Calculated properties

[r2SCAN meta-GGA] Sc2N [I41/amd]: density = 3.602 g/cm³, mean distance to the nearest neighbour = 2.234 Å, lattice constant a = 4.455 Å, lattice constant c = 9.656 Å, mean distance from the N site to its 6 nearest neighbours = 2.234 Å
[DFT (PBEsol)] Hf₂SiGeO₈ [No. 119]: mean electronic relative permittivity = 4.161, long-wavelength refractive index (mean over directions) = 2.040, birefringence (extraordinary less ordinary index) = 0.087
[DFT (PBEsol)] ScGa2AlN4 [Amm2], +1.5% uniaxial strain along [100]: volume = 11.9 Å³ per atom
[PET-OMat-S+D3(BJ) (machine-learned potential)] rocksalt GaN, -3% biaxial strain in the (111) plane, other dimensions held (remark: without LO-TO splitting): highest zone-center phonon frequency = 298 cm⁻¹ [experiment: unstrained GaN (F-43m): highest zone-centre phonon = 552 cm⁻¹]
[r2SCAN meta-GGA] intermetallic MnCu₈ [No. 139], on the lattice of MnPt8: calculated band gap = 0.00 eV
[r2SCAN meta-GGA] Zr2AgAuZn2 [P-6m2], at 5 GPa (remark: without LO-TO splitting): highest zone-center phonon frequency = 239 cm⁻¹
[DFT-LDA] Zn3AsClI2 [Pm]: formation energy = -0.65 eV per atom
[PBEsol+U] Cu₃NbSeTe₃ [No. 160]: hole mass (harmonic mean over directions) = 0.393 m_e
[HSE06 hybrid DFT] SrHg2In2 [I4/mmm]: formation energy = -0.40 eV per atom
[HSE06 hybrid DFT] intermetallic MgSn₅ [No. 187]: calculated band gap = 0.00 eV
[DFT (PBEsol)] CsLiH4N2 [Pm]: mean distance from the Li site to its 5 nearest neighbours = 2.010 Å
[DFT (PBEsol)] rocksalt HfN [No. 225], +1.6% uniaxial strain along [111]: resistivity times mean free path, ρλ (in the basal plane) = 6.687 10⁻¹⁶ Ω m², resistivity times mean free path, ρλ (along c) = 6.533 10⁻¹⁶ Ω m², energy relative to the unstrained cell = 2.663 meV/atom, uniaxial stress, positive in tension = 4.763 GPa